Computed values

rhombohedral Hf₂PdTe₆ (hafnium palladium telluride) (space group R3̄) | WC | theoretical band gap E_g: 0.00 eV
tetragonal ordered CuIn₀.₅Ga₀.₅S₂ (space group I4̄) | DFT-LDA | theoretical band gap E_g: 1.68 eV
tetragonal ordered CsSrP₀.₅As₀.₅ (space group P4mm) | GGA-PBEsol | theoretical band gap E_g: 1.13 eV
rhombohedral CsLaTe₂ (cesium lanthanum telluride) (space group R3m) | HSE06 hybrid DFT | theoretical band gap E_g: 2.36 eV
2H-AgAlO₂ | r2SCAN meta-GGA | theoretical band gap E_g: 1.91 eV; vs experiment: AgAlO2 (Pna21): band gap 2.83 eV
2H-Se₂W, +4.5% shear strain between [1-100] and [11-20] | r2SCAN+D3(BJ) | theoretical band gap E_g: 1.10 eV; vs experiment: unstrained Se2W (layer-type, P63/mmc): band gap 1.2 eV
monoclinic STeTi (space group C2/m) | PBEsol+SOC | theoretical band gap E_g: 0.00 eV
orthorhombic ordered TiRh₂Si₀.₅Ge₀.₅ (space group Cmmm), +0.75% biaxial strain in the (001) plane | HISS | theoretical band gap E_g: 0.00 eV
orthorhombic CaAg₄P₂ (calcium silver phosphide) (space group Cmmm), +0.8% biaxial strain in the (001) plane | HSE06 hybrid DFT | theoretical band gap E_g: 0.00 eV
orthorhombic ScLaSi₂ (scandium lanthanum silicide) (space group Amm2) | HSE06 hybrid DFT | theoretical band gap E_g: 0.00 eV
orthorhombic ordered Sn₀.₂₅Si₀.₇₅ (space group Pmmn), -0.75% biaxial strain in the (010) plane | B1WC | theoretical band gap E_g: 0.88 eV
orthorhombic CN₆O (space group Pnma), at 4 GPa | HSE06+D3(BJ) | theoretical band gap E_g: 4.78 eV
monoclinic AlCuSeTe (space group Cc) | DD-r2SCANH | theoretical band gap E_g: 2.34 eV
tetragonal La₅ScIn₂N₂ (lanthanum scandium indium nitride) (space group I4/mmm) | HSE06 hybrid DFT | theoretical band gap E_g: 0.00 eV
Fe2Ni2Tl (space group R-3m) | HSE12s | theoretical band gap E_g: 0.00 eV
trigonal BiBrS (space group P3m1) | HSE06+D3(BJ) | theoretical band gap E_g: 2.32 eV; vs experiment: BiBrS (SbSI type, Pnma): band gap 1.88 eV
orthorhombic ordered Cs₀.₅Rb₀.₅PbBr₃ (space group Pmn2₁) | HSE06 hybrid DFT | theoretical band gap E_g: 3.68 eV
monoclinic ordered Mg₀.₂₅Cd₀.₅Zn₀.₂₅Se (space group Cm) | GW (G0W0@HSE06) | theoretical band gap E_g: 2.48 eV
rhombohedral ordered InP₀.₆As₀.₄ (space group R3m) | HSE06 hybrid DFT | theoretical band gap E_g: 0.88 eV; vs experiment: InP0.6As0.4 (alloy, F-43m): band gap 0.93 eV (film, 4 K, photoluminescence)
Ga3P2Sb (space group I-4m2), +2.4% biaxial strain in the (001) plane | DFT-LDA | theoretical band gap E_g: 0.25 eV; vs experiment: Ga3P2Sb (alloy, F-43m): band gap 1.65 eV (film)
monoclinic ordered Hg₀.₅Mg₀.₅Se (space group Cm), at 4 GPa | HSE06 hybrid DFT | theoretical band gap E_g: 1.70 eV
AgRhCu3 (space group P2/m) | HSE06 hybrid DFT | theoretical band gap E_g: 0.00 eV
Cu2Fe2Te3S (space group C2) | GGA-PBEsol (remark: not the ground state) | theoretical band gap E_g: 0.00 eV
rhombohedral CsLi₂CeCl₆ (cesium lithium cerium chloride) (space group R3̄) | HSE06 hybrid DFT | theoretical band gap E_g: 4.84 eV
tetragonal Cu₂ZnHfS₄ (copper zinc hafnium sulfide) (space group I4̄2m), +0.8% biaxial strain in the (001) plane | mTASK | theoretical band gap E_g: 1.86 eV
orthorhombic Ba₂ScO₃ (barium scandium oxide) (space group Immm) | HSE06 hybrid DFT | theoretical band gap E_g: 0.00 eV
tetragonal HgPbS₂ (mercury lead sulfide) (space group P4̄m2) | N12-SX | theoretical band gap E_g: 1.24 eV
monoclinic Ba₂AgAuO₄ (barium silver gold oxide) (space group C2/m) | PBE0+SOC | theoretical band gap E_g: 2.80 eV
rhombohedral KNbO₃ (space group R3m), +2% biaxial strain in the (0001) plane | GGA-PBEsol | theoretical band gap E_g: 2.33 eV
cubic La₆NOSn₂ (space group Fm3̄m) | GGA-PBEsol | theoretical band gap E_g: 0.00 eV
Pd2SiGeS6 (space group Cm) | B3PW91 | theoretical band gap E_g: 2.61 eV
monoclinic As₃Ga₃InN (space group Pm), +3% biaxial strain in the (010) plane, other dimensions held | AM05 | theoretical band gap E_g: 0.00 eV